crystal	symmetry	system	functional	remark	result	experiment
CuZnSSe	P3m1	-1% (10-10) biaxial strain	SevenNet-l3i5 (machine-learned potential)	-	cell volume per atom 20.2 A^3/atom	-
SnSi7C8	Pm	-	DFT-PBEsol	-	directionally averaged hole effective mass (harmonic mean) 0.646 m0	-
AuCl	P42/ncm	-	r²SCAN+rVV10	-	min. optical phonon freq. at Γ (imag. as negative) 28.56 1/cm	-
ZrNb5N6	R32	-	DFT-PBE	-	DOS near EF (about ±0.4 eV) 0.298 states/eV per atom	-
Ga3AlN2As2	P3m1	at a pressure of 10 GPa	DFT-PBE	-	DOS near EF (about ±0.2 eV) 0.134 states/eV per atom	-
hexagonal La2O3	P-3m1	-	hybrid DFT (HSE06)	-	calculated minimum direct band gap 5.402 eV	La2O3 (C-form, Ia-3): optical gap = 5.6 eV (film, onset of strong absorption, UV absorption edge)
protoenstatite (magnesium metasilicate)	-	-	rigid-ion Morse (force field)	-	cell volume per atom 11.0 A^3/atom	volume = 11.19 Å³/atom (diffraction)
ytterbium	Fm-3m	-	PET-OMat-S (machine-learned potential)	-	cell volume per atom 29.7 A^3/atom	Yb (P63/mmc): volume = 41.63 Å³/atom (diffraction)
V6FeAu	Pm-3	-	DFT-PBEsol	-	ρ 8.930 g/cm3; average nearest-neighbour interatomic distance 2.339 Å; unit-cell edge length a 4.700 Å; mean Au-site bond distance (CN = 12) 2.652 Å	-
W2MoO9	Cmmm	+2% biaxial strain in the (001) plane, other dimensions held	WC	doubtful: the gap is so narrow that the bands may be crossed or inverted	calculated band gap 0.11 eV	-
WMoO6	Pmm2	-	DFT-PBE	-	unit-cell edge length a 3.791 Å; b 7.534 Å; cell length c 4.041 Å; ρ 5.407 g/cm3; average nearest-neighbour interatomic distance 1.824 Å; longest W–neighbour distance in the first coordination sphere 1.912 Å	-
AgCu4Al5	C2/m	+2.4% uniaxial strain along [010]	PET-OMat-S (machine-learned potential)	-	cell volume per atom 14.9 A^3/atom	-
InGa3As4	P3m1	-	DFT-PBE	-	ρ 5.132 g/cm3; average nearest-neighbour interatomic distance 2.515 Å; unit-cell edge length a 4.131 Å; cell length c 27.31 Å; mean As-site bond distance (CN = 4) 2.541 Å	-
V3NbC3Si	Immm	-	PET-OMAD-S (machine-learned potential)	-	min. optical phonon freq. at Γ (imag. as negative) -104.9 1/cm	-
Na3AgFeO3	Cc	-	PBE+U	-	formation energy -1.31 eV per atom	-
PdAs2	C2/c	on the lattice of PdP2	optB88-vdW	-	calculated band gap 0.51 eV	-
zirconium disulfide	P-3m1	-0.75% (0001) biaxial strain	GW (G₀W₀@PBE)	doubtful: the step to a band edge, which was taken from another method's bands, may not hold here	calculated band gap 1.47 eV	unstrained ZrS2 (C6, P-3m1): band gap = 1.68 eV (indirect)
SnZnS2	-	sheet	DFT (r2SCAN)	doubtful	VBM depth below vacuum 6.20 eV	-
Al2B2N3P	P3m1	-	PBE+D3(BJ)	-	cell volume per atom 9.7 A^3/atom	-
lanthanum antimonide	I4/mmm	in the NdSb lattice	DFT (r2SCAN)	-	DOS near EF (about ±0.4 eV) 0.134 states/eV per atom	-
hcp La	P63/mmc	+2.4% uniaxial strain along [11-20], other dimensions held	BLYP	-	DOS near EF (about ±0.2 eV) 2.326 states/eV per atom; average band velocity magnitude at EF 2.862 10⁵ m/s; E_strain 3.415 meV/atom; uniaxial stress (tension positive) 0.957 GPa	-
ScFeO3	R-3	in the GaFeO3 lattice	DFT-PBEsol	-	calculated band gap 0.98 eV	-
In3AlGa2N6	P31m	-	DFT (LDA)	-	directionally averaged hole effective mass (harmonic mean) 0.263 m0	-
Sc3AlN4	R-3m	-	SevenNet-0 (machine-learned potential)	-	cell volume per atom 10.7 A^3/atom	-
CrTiMoN3	P3m1	-	PET-OMat-S (machine-learned potential)	-	cell volume per atom 9.5 A^3/atom	-
TaW2MoS8	P-6m2	-	PBE+D3(BJ)	-	formation energy -1.02 eV per atom	-
Al2PSb	R3m	-1% biaxial strain in the (10-10) plane	PET-OMAD-S (machine-learned potential)	-	E_strain 1.799 meV/atom; average in-plane normal stress (+ tensile, − compressive) -1.185 GPa	-
CuAu-ordered Ga2PAs	P-4m2	+1% biaxial (001) strain at constant perpendicular cell length	HSE06@PBE	-	calculated band gap 1.39 eV	unstrained Ga2PAs (alloy, F-43m): band gap = 2.0 eV (300 K)
cubic strontium titanate	-	uniaxial ε_[111] = +1.6%, ε⊥ = 0	DFT-PBEsol	doubtful	min. optical phonon freq. at Γ (imag. as negative) -123.1 1/cm	-
Hf3ZrN2	Amm2	under uniaxial strain of -2.4% in the [001] direction	PET-MAD-S 1.6 (machine-learned potential)	-	cell volume per atom 15.3 A^3/atom	-
beta-silicon nitride	-	-	PET-OMAD-S (machine-learned potential)	-	energy per atom referenced to the P31c structure 2.98 meV/atom	-
PtCuAl	Imma	-	DFT-PBEsol	-	DOS near EF (about ±0.2 eV) 0.354 states/eV per atom	-